First-principles data

At the DSH+SOC level, Li2HgSiSe2Te2 (Fmm2) (+1.2% shear strain between [010] and [100]) shows a calculated smallest direct gap of 1.618 eV.
According to HSE06, HfSnO₄ (Cmmm) has a calculated smallest direct gap of 4.115 eV.
At the SCAN0 level, Ga₂NAs (P4̄m2) (+4.5% shear, axes [110] and [001]) shows a calculated smallest direct gap of 1.375 eV.
According to HSE06+D3, TeO₂ (Pmc2₁) has a calculated smallest direct gap of 4.391 eV. Experimentally, TeO2 (alpha-TeO2 (paratellurite), P41212) has a smallest direct gap of 3.79 eV (powder, diffuse reflectance spectroscopy).